DFT results

## Ag₂CdSiTe₃Se [Cm]
r2SCAN+rVV10 results
bulk modulus B0: 47 GPa

## AgOF [P2₁/c]
r²SCAN results
bulk modulus B0: 65 GPa

## Th₂CN [R3̄m]
LDA results
bulk modulus B0: 169 GPa

## double perovskite Ca2FeOsO6 [P21/c]
r²SCAN results
bulk modulus B0: 178 GPa

## La₂O [R3̄m]
r2SCAN+rVV10 results
bulk modulus B0: 51 GPa

## Rb(O₂)₃ [C2/c]
r²SCAN results
bulk modulus B0: 17 GPa

## Ga₂SiS [I4̄2d]
r²SCAN results
bulk modulus B0: 69 GPa

## HfNb₅C₄ [C2/m]
r²SCAN results
bulk modulus B0: 234 GPa

## CdIn₄As₄Se [R3m]
r²SCAN results
bulk modulus B0: 56 GPa

## Hf₂AlN MAX phase
r²SCAN results
bulk modulus B0: 166 GPa

## Ca₃RhGa₃ [Imm2]
r²SCAN results
bulk modulus B0: 46 GPa

## K₂MgS₂ [Ibam]
r²SCAN results
bulk modulus B0: 27 GPa

## Y₃VO₆ [Ibca]
r²SCAN results
bulk modulus B0: 154 GPa

## Nd3Lu [Pm-3m]
r²SCAN results
bulk modulus B0: 36 GPa

## BaBe2N2 [I4/mcm]
r²SCAN results
bulk modulus B0: 105 GPa

## GaZr₄Se₈ [F4̄3m]
r2SCAN+rVV10 results
bulk modulus B0: 59 GPa

## 1T-zirconium ditelluride [P3̄m1]
r2SCAN+D4 results
bulk modulus B0: 24 GPa

## pyrite copper disulfide
r²SCAN results
bulk modulus B0: 87 GPa
observed: bulk modulus 99 GPa (powder, synchrotron X-ray diffraction in a diamond anvil cell to 29.6 GPa)

## MgHf3N4 [R-3m]
r²SCAN results
bulk modulus B0: 233 GPa

## tin diselenide [I4̄2d]
r²SCAN results
bulk modulus B0: 14 GPa

## lanarkite-type dilead molybdate
r2SCAN+rVV10 results
bulk modulus B0: 40 GPa

## RbSbTeO₆ [P312]
r²SCAN results
bulk modulus B0: 57 GPa

## YBiTe₃ [R3m]
r2SCAN+rVV10 results
bulk modulus B0: 30 GPa

## Mo₃N₂ [R3̄m]
r²SCAN results
bulk modulus B0: 340 GPa